Fe<sub>6</sub>PtNi (Fm-3m), +1.5% biaxial strain in the (110) plane by PBEsol -> crystal density 10.32 g/cm^3, mean NN distance 2.536 Å, d<sub>min</sub>(Ni–first shell) 2.536 Å, longest center-to-vertex distance in the Ni coordination polyhedron 2.598 Å, relative change in the (110) interplanar spacing -2.860 %
La<sub>2</sub>FeHgO<sub>6</sub> (R3), R3 order with 43% unlike pairs by r2SCAN -> crystal density 7.825 g/cm^3, mean NN distance 2.037 Å, cell parameter a 5.870 Å, c 26.89 Å
ordered Ba<sub>0.5</sub>Sr<sub>0.5</sub>Mg<sub>2.5</sub>Hg<sub>2.5</sub> (Pmmm) by r2SCAN -> crystal density 7.209 g/cm^3, mean NN distance 3.014 Å, cell parameter a 4.777 Å, b lattice parameter 6.135 Å, c 10.61 Å, average distance from the Hg site to its first coordination shell 2.998 Å
GeIn<sub>2</sub>S<sub>4</sub> (I-4m2) by r2SCAN -> crystal density 4.724 g/cm^3, mean NN distance 2.549 Å, cell parameter a 5.411 Å, c 10.34 Å, mean bond length between the In site and its 6 nearest neighbours 2.650 Å
MgZn3Hg2S6 (P1) by HSE06 -> crystal density 5.067 g/cm^3, mean NN distance 2.392 Å, cell parameter a 6.497 Å, b lattice parameter 6.883 Å, c 6.886 Å, mean bond length between the Mg site and its 4 nearest neighbours 2.442 Å
Pt<sub>3</sub>Pb<sub>7</sub> (Im-3m) by r2SCAN -> crystal density 13.25 g/cm^3, mean NN distance 2.931 Å, cell parameter a 10.07 Å, average distance from the Pb site to its first coordination shell 3.064 Å
Au<sub>5</sub>SnSb (P4/mmm) by r2SCAN -> crystal density 14.07 g/cm^3, mean NN distance 2.893 Å, cell parameter a 4.171 Å, c 8.313 Å, average distance from the Au site to its first coordination shell 2.970 Å
Al<sub>2</sub>B<sub>2</sub>PAs<sub>3</sub> (Cm) by r2SCAN -> crystal density 3.930 g/cm^3, mean NN distance 2.163 Å, cell parameter a 13.37 Å, b lattice parameter 3.630 Å, c 6.429 Å, conventional unit cell angle β 116.1 degrees
MgAu4In2 (I4/mmm) by r2SCAN -> crystal density 12.14 g/cm^3, mean NN distance 2.790 Å, cell parameter a 6.763 Å, c 6.230 Å, mean bond length between the Mg site and its 4 nearest neighbours 2.755 Å
Ti<sub>2</sub>Co<sub>4</sub>AlIr (P4/mmm) by r2SCAN -> crystal density 9.433 g/cm^3, mean NN distance 2.506 Å, cell parameter a 3.788 Å, c 6.756 Å, mean bond length between the Al site and its 12 nearest neighbours 2.541 Å
Bi<sub>2</sub>Ge<sub>2</sub>Se<sub>7</sub> (C2/m) by r2SCAN -> crystal density 5.522 g/cm^3, mean NN distance 2.454 Å, cell parameter a 9.550 Å, b lattice parameter 11.29 Å, c 6.329 Å, conventional unit cell angle β 100.4 degrees
Ag<sub>2</sub>ZnCl<sub>4</sub> (Ama2) by PBEsol -> crystal density 3.849 g/cm^3, mean NN distance 2.341 Å, cell parameter a 7.360 Å, b lattice parameter 7.671 Å, c 12.93 Å
BAl<sub>3</sub>P<sub>3</sub>As (P3m1) by HSE06 -> crystal density 2.865 g/cm^3, mean NN distance 2.238 Å, cell parameter a 3.728 Å, c 12.50 Å, mean bond length between the B site and its 4 nearest neighbours 2.177 Å
Sr<sub>2</sub>FeO<sub>3</sub>Cl (P4/nmm) by r²SCAN+D3(BJ) -> crystal density 4.759 g/cm^3, mean NN distance 2.253 Å, cell parameter a 3.928 Å, c 14.22 Å, average distance from the Sr site to its first coordination shell 2.535 Å; vs experiment: a = 3.924, c = 14.298 Å (diffraction)
RbBaP (F-43m) by HSE06 -> crystal density 3.584 g/cm^3, mean NN distance 3.367 Å, cell parameter a 7.777 Å, mean bond length between the Rb site and its 4 nearest neighbours 3.367 Å
Li<sub>5</sub>NCl<sub>2</sub> (Immm) by HSE06 -> crystal density 1.623 g/cm^3, mean NN distance 2.059 Å, cell parameter a 3.777 Å, b lattice parameter 5.707 Å, c 11.35 Å, mean bond length between the Cl site and its 6 nearest neighbours 2.547 Å
strontium cobalt tungstate (Fm$\bar{3}$m, #225), -0.8% biaxial strain parallel to (001) by PBEsol -> crystal density 7.085 g/cm^3, mean NN distance 2.093 Å, d<sub>min</sub>(Sr–first shell) 2.758 Å, longest center-to-vertex distance in the Sr coordination polyhedron 2.780 Å, relative change in the (001) interplanar spacing 0.777 %
ScHfIn (P4/nmm) by r2SCAN -> crystal density 7.942 g/cm^3, mean NN distance 3.023 Å, cell parameter a 4.249 Å, c 7.836 Å, mean bond length between the In site and its 9 nearest neighbours 3.042 Å
CrCo<sub>4</sub>Al<sub>3</sub> (P4/mmm) by r2SCAN -> crystal density 6.717 g/cm^3, mean NN distance 2.449 Å, cell parameter a 2.824 Å, c 11.43 Å, mean bond length between the Cr site and its 8 nearest neighbours 2.440 Å
InGa<sub>2</sub>Al<sub>3</sub>P<sub>6</sub> (R3) by r2SCAN -> crystal density 3.404 g/cm^3, mean NN distance 2.377 Å, cell parameter a 6.763 Å, c 19.25 Å, mean bond length between the P site and its 4 nearest neighbours 2.398 Å
BaLi<sub>2</sub>GeS<sub>4</sub> (P-42c) by PBEsol -> crystal density 3.157 g/cm^3, mean NN distance 2.414 Å, cell parameter a 6.369 Å, c 9.131 Å; vs experiment: BaLi2GeS4 (tetragonal, I-42m): density 3.303 g/cm³ (calculated from X-ray cell)
MoMn<sub>3</sub>Te<sub>4</sub> (P-43m) by PBEsol (remark: doubtful) -> crystal density 6.433 g/cm^3, mean NN distance 2.602 Å, cell parameter a 5.839 Å, mean bond length between the Mn site and its 4 nearest neighbours 2.589 Å
HfV<sub>3</sub>CN<sub>2</sub> (Imm2) by r2SCAN -> crystal density 8.201 g/cm^3, mean NN distance 2.007 Å, cell parameter a 4.245 Å, b lattice parameter 4.315 Å, c 8.210 Å, average distance from the V site to its first coordination shell 2.098 Å
1T-titanium disulfide by r²SCAN+D3(BJ) -> crystal density 3.261 g/cm^3, mean NN distance 2.416 Å, cell parameter a 3.403 Å, c 5.685 Å, minimum distance from Ti to any other atom 2.416 Å; vs experiment: density 3.27 g/cm³ (C6), a = 3.41, c = 5.702 Å (298 K, powder X-ray diffraction)